Calculated properties

Within GLLB-SC, α-quartz SiO2 (P3121) (+1% biaxial strain in the (0001) plane) is found to have a calculated band gap of 9.76 eV. In the lab, unstrained SiO2 (quartz, P3121) shows a band gap of 9.0 eV (approximate). Within SCAN, AlN₂Y (P4/nmm, No. 129) is found to have a calculated band gap of 0.77 eV. Within MS2, zinc-blende CdS (F4̄3m, No. 216) is found to have a calculated band gap of 1.41 eV. When it is measured, the band gap is 2.42 eV (sphalerite, 298 K). MgZnO2 (P-4m2) (-2% biaxial strain in the (100) plane) was studied in PBE0@PBE, where its calculated band gap equals 4.49 eV. As measured, Mg0.5Zn0.5O (alloy) has a band gap of 4.5 eV (film). KO₂Tl (R3̄m, No. 166) was studied in PBE0@PBE, where its calculated band gap equals 2.77 eV. 3C-CSi (F4̄3m, No. 216) (ε_[110] = +2.4%, uniaxial) was studied in GW (G0W0 from PBE), where its calculated band gap equals 1.98 eV. As measured, unstrained CSi (F-43m) has a band gap of 2.3 eV. Within GW (G0W0 from PBE), ordered Sc₀.₅Ga₀.₅N (P4̄m2, No. 115) is found to have a calculated band gap of 2.95 eV. zinc-blende BP (F-43m) (at 5 GPa) was studied in PBE+rVV10L, where its calculated band gap equals 1.16 eV. When BP (F-43m) at ambient pressure is measured, the band gap is 2.1 eV.